WSSe, atomically thin sheet, biaxial strain ε_∥ = -1%; GGA-PBEsol (remark: without LO-TO splitting); highest zone-center phonon frequency 424 cm⁻¹
trigonal FeNiPBr (P3m1, #156); MACE-MPA-0 (machine-learned potential) (remark: without LO-TO splitting); highest zone-center phonon frequency 285 cm⁻¹
Pb₂SSe, atomically thin sheet; GGA-PBE (remark: without LO-TO splitting); highest zone-center phonon frequency 236 cm⁻¹
hexagonal BaS (P6₃/mmc, #194); PET-OMat-S (machine-learned potential) (remark: without LO-TO splitting); highest zone-center phonon frequency 227 cm⁻¹ [experiment: BaS (Fm-3m): highest zone-centre phonon = 150 cm⁻¹ (infrared reflection TO mode)]
Cs2PtCl6 (Fm-3m), +1.5% uniaxial strain along [001]; r2SCAN meta-GGA (remark: without LO-TO splitting); highest zone-center phonon frequency 331 cm⁻¹ [experiment: unstrained Cs2PtCl6 (Fm-3m): highest zone-centre phonon = 338.9 cm⁻¹ (low-temperature Raman)]
tetragonal Cu₂GaTlS₄ (I4̄, #82); MACE-MPA-0+D3(BJ) (machine-learned potential) (remark: without LO-TO splitting); highest zone-center phonon frequency 319 cm⁻¹
orthorhombic PbSi₄Ge₅ (Imm2, #44); SevenNet-0 (machine-learned potential) (remark: without LO-TO splitting); highest zone-center phonon frequency 387 cm⁻¹
orthorhombic Ge₃SSe₂ (Immm, #71); DFT-LDA (remark: without LO-TO splitting); highest zone-center phonon frequency 192 cm⁻¹
hexagonal close-packed Ti, applied [0001]–[11̄00] shear of +5.4%; GGA-PBE (remark: doubtful: differences from other cells or methods may come from unequal k-meshes, smearings or other settings; without LO-TO splitting); highest zone-center phonon frequency 188 cm⁻¹
MoS2, sheet; RPBE (remark: without LO-TO splitting); highest zone-center phonon frequency 449 cm⁻¹
monoclinic MnCdZn₂O₄ (Pm, #6); MACE-MPA-0 (machine-learned potential) (remark: without LO-TO splitting); highest zone-center phonon frequency 488 cm⁻¹
tetragonal rutile SnO₂; GGA-PBEsol (remark: without LO-TO splitting); highest zone-center phonon frequency 733 cm⁻¹ [experiment: highest zone-centre phonon = 777 cm⁻¹ (rutile, single crystal, B2g mode)]
alpha-WC, applied [11̄00]–[112̄0] shear of +3.6%; r2SCAN meta-GGA (remark: without LO-TO splitting); highest zone-center phonon frequency 629 cm⁻¹
Pb2SeTe (P4mm), -0.5% uniaxial strain along [001]; DFT-LDA (remark: without LO-TO splitting); highest zone-center phonon frequency 109 cm⁻¹
MnFePtNi (Pmmm); PET-OMat-S (machine-learned potential) (remark: without LO-TO splitting); highest zone-center phonon frequency 263 cm⁻¹
cubic SrHfO3 (Pm-3m); r2SCAN meta-GGA (remark: without LO-TO splitting); highest zone-center phonon frequency 595 cm⁻¹